Simulation summary

formula  symmetry  system  method  remark  result  measured
Ca2TiSnO6  I4/m  -  DFT-r2SCAN  -  theoretical bandgap energy 3.63 eV  -
Mg4Ta2Se9  P-3c1  -  DFT-r2SCAN  -  average electron effective mass 0.37 m_0  -
In₂O₃  C2/m, #12  -  DFT-PBE  -  mean radius of the first coordination shell around the indium site 2.160 Å  -
CoFe₅Ni₄  C2/m, #12  -  DFT-PBE  -  magnetic moment 1.70 μB/atom  -
Cl₄Zr  P2/c, #13  +1.2% biaxial strain in the (010) plane  PBE+D3(BJ)  -  theoretical bandgap energy 3.58 eV  -
CdMgS₄Zn₂  P3m1, #156  -  PBEsol+D3(BJ)  doubtful: it includes the strain energy of another functional's geometry  heat of formation -0.94 eV atom⁻¹  -
fluorite-type PtSn₂  Fm-3m, #225  -  DFT-PBEsol  -  VRH Poisson's ratio 0.383; longitudinal sound speed in the polycrystalline material 3.647 km s⁻¹; polycrystalline shear wave velocity 1.590 km s⁻¹; Debye temperature ΘD from the average sound velocity 189.5 K  -
In₂NiO₆Sn  P-6m2, #187  -  DFT-PBEsol  -  heat of formation -1.38 eV atom⁻¹  -
AgS  F-43m, #216  -  DFT-PBE  -  D(E) averaged from about 0.2 eV below to about 0.2 eV above EF 0.946 states/eV per atom; average electron speed at the Fermi level 4.562 10⁵ m/s  -
Pb4SSe3  P4/mmm  -4.5% uniaxial strain along [001], other dimensions held  PET-OMat-S (machine-learned potential)  without LO-TO splitting  highest-frequency Γ mode without LO–TO splitting 218 cm^-1  -
Fe₂MnNi₅Pd₄  Pmm2, #25  -  MACE-MPA-0 (machine-learned potential)  -  isotropic shear modulus μ (Hill approximation) 81.24 GPa; polycrystalline Young's modulus (Hill) 210.8 GPa; VRH Poisson's ratio 0.297; longitudinal sound speed in the polycrystalline material 5.467 km s⁻¹; polycrystalline shear wave velocity 2.936 km s⁻¹; Debye temperature ΘD from the average sound velocity 415.0 K  -
GeN₄OSeSi₃  P1, #1  -0.75% biaxial strain in the (100) plane  DFT-r2SCAN  -  E_strained − E_unstrained 1.715 meV per atom; mean in-plane stress (negative in compression) -2.787 GPa  -
ordered Sc₀.₅Ga₀.₅N  P3m1, #156  -  DFT-PBEsol  -  heat of formation -1.11 eV atom⁻¹  -
InAlP2  P3m1  -  DFT-PBEsol  -  compression modulus 76 GPa  -
beta-B₂Mo  -  -  DFT-PBE  -  average volume per atom 9.2 Å³/atom  B2Mo (P6/mmm): volume 8.14 Å³/atom (diffraction)
Y2HfTiO7  Cm  at 5 GPa  DFT-r2SCAN  -  a-axis length 25.34 Å; b-axis lattice constant 3.701 Å; unit-cell edge length c 5.719 Å; density 6.402 g/cm^3; average nearest-neighbor distance 1.977 Å; distance from yttrium to the closest atom in its first coordination shell 2.172 Å  -
LuN₂Sc  P4/mmm, #123  -  rev-vdW-DF2  -  average volume per atom 12.3 Å³/atom  -
RuAl2Co  Fm-3m  at 5 GPa  DFT-PBEsol  -  average volume per atom 12.0 Å³/atom  -
Pd₃Sb₂Sn₂  Cm, #8  -  PET-OMat-S (machine-learned potential)  -  compression modulus 85 GPa  -
Rb2Mg2SbBi  P4mm  -  DFT-PBE  -  a-axis length 4.964 Å; unit-cell edge length c 8.737 Å; density 4.244 g/cm^3; average nearest-neighbor distance 3.244 Å; distance from antimony to the closest atom in its first coordination shell 2.972 Å; d_max from Sb to its first coordination shell 2.972 Å  -
CdHgS₄Zn₂  P-42m, #111  on the lattice of Zn2CdHgSe4  DFT-PBE  -  average nearest-neighbor distance 2.546 Å; ⟨d⟩ from the S site to its 4 NNs 2.592 Å  -
TaVN2  P-6m2  at 6 GPa  DFT-PBEsol  -  theoretical bandgap energy 0.00 eV  -
GeO₈SiSn₂  I-4, #82  +1.6% biaxial strain in the (110) plane, other dimensions held  DFT-PBEsol  -  E_strained − E_unstrained 5.714 meV per atom; mean in-plane stress (negative in compression) 5.952 GPa  -
Mo  Im-3m, #229  -  EAM (force field)  -  average volume per atom 15.6 Å³/atom  volume 15.59 Å³/atom (diffraction)
Pb₂SnSr  P4/mmm, #123  at 0.5 GPa  DFT-r2SCAN  doubtful  D(E) averaged from about 0.2 eV below to about 0.2 eV above EF 0.375 states/eV per atom; average electron speed at the Fermi level 5.003 10⁵ m/s  -
Mo₄S₄SeTe₃  Pm, #6  +1% biaxial strain in the (001) plane  PBE+D3(BJ)  -  hole effective mass (harmonic mean over directions) 1.084 m_0; E_strained − E_unstrained 2.441 meV per atom; mean in-plane stress (negative in compression) 2.016 GPa  -
F₄H₄NSc  I4/mcm, #140  at 2 GPa  GLLB-SC  -  average electron effective mass 0.64 m_0  -
Cs₂Pt  P6₃/mmc, #194  -  DFT-PBEsol  doubtful  a-axis length 5.656 Å; average nearest-neighbor distance 3.440 Å  -
ordered Mg₀.₅Hg₀.₅S  P-4m2, #115  -  DFT-PBE  -  heat of formation -0.78 eV atom⁻¹  -
Pt2S2SeTe  C2/m  +1% uniaxial strain along [010]  rev-vdW-DF2  -  D(E) averaged from about 0.4 eV below to about 0.4 eV above EF 0.280 states/eV per atom; E_strained − E_unstrained 0.763 meV per atom; uniaxial stress (+ tensile, − compressive) 1.166 GPa  -
GeO₆SnZn₂  R3, #146  -  DFT-PBE  -  isotropic shear modulus μ (Hill approximation) 82.12 GPa; polycrystalline Young's modulus (Hill) 213.7 GPa; stiffness matrix element C11 320.7 GPa; stiffness matrix element C12 142.1 GPa; stiffness matrix element C13 109.4 GPa  -
BiSbSnTe₄  -  2D form, -1.5% biaxial strain in its plane  DFT-PBEsol  -  E_strained − E_unstrained 3.347 meV per atom; mean in-plane 2D stress (positive = tensile) -1.577 N/m  -